Simulation summary

Compound & Space group & Case & Theory & Remark & Computed band gap [eV] & measured \\
\hline
Pt$_{2}$S$_{2}$Se$_{4}$Sn & #164 & - & DFT-LDA & - & 0.00 & - \\
Ni$_{6}$Pd$_{2}$SbSn$_{3}$ & #25 & +0.5% strain applied along the [001] axis & DFT-LDA & - & 0.00 & - \\
AlBa$_{3}$SiSn$_{2}$ & #44 & - & BEEF-vdW & - & 0.00 & - \\
GaMnNi$_{2}$ & #123 & - & HISS & - & 0.00 & GaMnNi2 (phase not stated): band gap = 0 eV (metallic, no gap) \\
calcium squarate & #141 & +0.8% strain applied along the [100] axis & TM & - & 4.07 & - \\
Ca$_{2}$Ga$_{2}$O$_{5}$ & #46 & under biaxial strain of -2% in the (001) plane & evGW0@r²SCAN & - & 4.90 & - \\
Al$_{2}$Mo$_{2}$TaW$_{3}$ & #5 & -1.5% biaxial strain in (001), no Poisson relaxation & r2SCAN meta-GGA & - & 0.00 & - \\
Al$_{3}$As$_{4}$In$_{3}$Sb$_{2}$ & #156 & - & AM05 & doubtful: the gap is so narrow that the bands may be crossed or inverted & 0.14 & - \\
14H-silicon carbide & #156 & - & MS-PBEl & - & 2.04 & SiC (4H, P63mc): band gap = 3.23 eV (approximate) \\
GeLaMn$_{2}$Si & #107 & - & WC & - & 0.00 & - \\
AsBBaIr$_{2}$ & #107 & - & sX-LDA & - & 0.00 & - \\
PSeYZn & #166 & - & TASK & - & 1.66 & - \\
BSb$_{2}$Ti$_{2}$Zr$_{4}$ & #38 & - & DFT (PBEsol) & - & 0.00 & - \\
FeIr2 & P-3m1 & spins up-up-down & HSE06 hybrid DFT & - & 0.00 & - \\
MgSbSr & #139 & - & DFT-LDA & - & 0.00 & - \\
FeGa$_{2}$IrLa & #119 & - & PBEsol+DMFT & - & 0.00 & - \\
Ce4 Ir1 S2 Se1 & P2/m, No. 10 & using the La4IrSeS2 cell parameters & PBEsol+SOC & - & 0.00 & - \\
CoLaSi & #129 & - & PBEsol+DMFT & - & 0.00 & - \\
hafnium trisulfide & #11 & +1.5% strain applied along the [100] axis & DFT-LDA & - & 0.89 & unstrained HfS3 (ZrSe3 type, P21/m): optical gap = 2.8 eV (optical absorption) \\
PbZrSe3 & Pm-3m & - & DFT (PBEsol) & - & 0.00 & - \\
Fe2P & I4/mcm & - & SCAN+rVV10 & - & 0.00 & Fe2P (P-62m): band gap = 0 eV (metallic, no gap) \\
epsilon-cobalt & #213 & under biaxial strain of -3.6% in the (001) plane & r2SCAN meta-GGA & - & 0.00 & unstrained Co (phase not stated): band gap = 0 eV (a metal, no gap) \\
Hf5Al & P-62m & - & HSE06 hybrid DFT & - & 0.00 & - \\
hafnium dioxide & #31 & shear strain of +1.12% between the [100] and [010] directions & M06-2X & - & 8.53 & unstrained HfO2 (phase not stated): band gap = 5.9 eV \\
S$_{2}$Se$_{2}$TaW & #164 & - & LDA (VWN) & - & 0.00 & - \\
C$_{3}$H$_{3}$BrN$_{2}$O$_{3}$ & #11 & under biaxial strain of +1% in the (001) plane & HSE06+D3 & - & 4.34 & - \\
Ta4Nb3W & P4/mmm & - & r2SCAN meta-GGA & - & 0.00 & - \\
Ba$_{2}$CoNPt & #123 & in the unit cell of Ca$_{2}$CoPtN & WC & - & 0.00 & - \\
CdN$_{2}$Si & #122 & +2.4% biaxial strain in (001), no Poisson relaxation & HSE06 hybrid DFT & - & 2.78 & - \\
CaCl$_{4}$Sn & #12 & - & HSE06 hybrid DFT & - & 3.82 & - \\
Al$_{2}$SSe$_{2}$ & #164 & - & HSE06+D3(BJ) & - & 1.30 & - \\
molybdenum diselenide & #166 & - & PBEsol+DMFT & - & 0.00 & MoSe2 (P63/mmc): band gap = 1.09 eV \\